wurtsalt ZnZrN$_2$, 5 GPa; TASK; computed bandgap 2.9 eV
tetragonal GeSbO$_2$I in I4mm, no. 107; hybrid DFT (HSE06); computed minimum direct band gap 2.664 eV
monoclinic barium diphosphate in C2/m, no. 12; BEEF-vdW (remark: doubtful); orientationally averaged effective hole mass (harmonic average) 3.163 mₑ
trigonal K$_2$SnH$_6$ in P-3m1, no. 164; r2SCAN+D3(BJ); computed minimum direct band gap 1.704 eV
monoclinic Ba$_3$Sr$_3$Te$_2$Se$_4$ in C2, no. 5; LDA+SOC; computed bandgap 1.5 eV
trigonal Ba$_3$Sc$_3$Ge$_2$SbO$_{14}$ in P321, no. 150; DD-r2SCANH+SOC; computed minimum direct band gap 6.823 eV
tetragonal MnNiCu$_2$ in I4/mmm, no. 139; DFT-PBEsol; density of electronic states g(E) within roughly 0.2 eV on either side of the Fermi level 0.457 states/eV per atom; Fermi-surface average of v$_F$ 4.945 10⁵ m/s; spin polarisation near the Fermi level -4.44 %; polycrystalline shear modulus in the Voigt-Reuss-Hill approximation 68.34 GPa; isotropic Young's modulus in the Voigt–Reuss–Hill (VRH) scheme 180.9 GPa; C11 215.2 GPa
orthorhombic zirconium germanate in Cmmm, no. 65; WC; electron effective mass 0.36 mₑ
trigonal HfSnSe$_3$Te in P3m1, no. 156; r2SCAN+D3(BJ); formation energy -0.9 eV per atom
tetragonal Sc$_2$GaN$_3$ in I4/mmm, no. 139, +2% (001) biaxial strain; hybrid DFT (HSE06) (remark: doubtful); E$_{strained}$ − E$_{unstrained}$ 9.314 meV per atom
zinc-blende SiGe in F-43m; DFT (LDA) (remark: without LO-TO splitting); top zone-centre optical mode 412 cm⁻¹ [experiment: Si0.5Ge0.5 (diamond-type random alloy, Fd-3m): highest zone-centre phonon 490 cm⁻¹ (film, 300 K, Raman scattering)]
orthorhombic SrAu$_2$CuGe in Imm2, no. 44, with the lattice vectors of SrAu$_2$AgGe; DFT (r2SCAN); computed bandgap 0.0 eV
orthorhombic Na$_2$GeBr$_3$Cl in Amm2, no. 38; DFT-PBEsol; formation energy -1.3 eV per atom
In3GaPAs3 in R3m; GFN1-xTB (tight binding); average volume per atom 26 Å3/atom
hexagonal BaRh$_3$Al$_2$ in P6/mmm, no. 191; r2SCAN+SOC; formation energy -0.7 eV per atom
tetragonal LaRuSn$_3$ in I4mm, no. 107; DFT-PBEsol; resistivity–mean free path product in the basal plane 28.72 10⁻¹⁶ Ω m²; ρ × λ parallel to the c axis 15.14 10⁻¹⁶ Ω m²; polycrystalline Poisson's ratio ν (Hill average) 0.340; polycrystalline longitudinal sound velocity 3.982 km/s; transverse acoustic velocity v$_T$ in polycrystalline form 1.960 km/s; Debye temperature from elastic constants 225.6 K